C6H2N6O2 (P21/c): calculated and measured properties

Volume. In the lab it is 10.51 Å³/atom (100 K, diffraction). Calculations give 10.13 Å³/atom with r²SCAN+rVV10.